crystal, space group, system, functional, remark, result, experimental value
β-tin Si, I41/amd, -, MACE-MPA-0 (machine-learned potential), without LO-TO splitting, maximum zone-center phonon frequency (no LO-TO splitting) 256 1/cm, "Si (diamond cubic, Fd-3m): highest zone-centre phonon 520 cm⁻¹ (single crystal, micro-Raman)"
CoPdBr4, -, sheet, optB86b-vdW, -, WF 5.55 eV, -
TaNb5C6, P-6m2, -, r2SCAN, -, ρ 8.570 g/cm3; average distance from each atom to its closest neighbor 2.270 Å; lattice parameter a 3.056 Å; cell length c 17.19 Å; average nearest-neighbor distance at the 6-coordinate C site 2.273 Å, -
B2 MgAg, Pm-3m, at 2 GPa, r2SCAN+rVV10, -, N(E) within ~0.2 eV of EF 0.258 states/eV per atom; mean Fermi speed 13.87 10⁵ m/s, -
Pb4SSe2Te, R3m, +0.5% biaxial strain in the (0001) plane, PBE, -, E_strained − E_unstrained 0.310 meV/atom; direction-averaged in-plane stress σip (positive for tension) 0.340 GPa, -
As2Se3, C2/m, on the lattice of As2Te3, rVV10, without LO-TO splitting, maximum zone-center phonon frequency (no LO-TO splitting) 228 1/cm, -
Ta3Co2NiSi3, P3m1, -, LDA, -, formation energy -0.41 eV/atom, -
HfWO5, Pm, -, PBEsol, doubtful: it includes the strain energy of another functional's geometry, formation energy -2.71 eV/atom, -
CuPt-type InGaP2, -, -3.6% biaxial strain in the (10-10) plane, PET-OMat-S+D3(BJ) (machine-learned potential), -, V/N 21.8 Å^3/atom, -
Hg2SSe, R-3m, -, r2SCAN, without LO-TO splitting, maximum zone-center phonon frequency (no LO-TO splitting) 188 1/cm, -
Sr2FeSnO6, P4/mmm, -, r2SCAN, doubtful: it includes the strain energy of another functional's geometry, formation energy -2.37 eV/atom, -
Mg2Pb3Se5, I4/mmm, +0.8% uniaxial strain along [100], PBE, -, "harmonic mean of the directional hole effective masses 0.226 m0; E_strained − E_unstrained 0.313 meV/atom; σ (uniaxial, tension positive) 0.480 GPa", -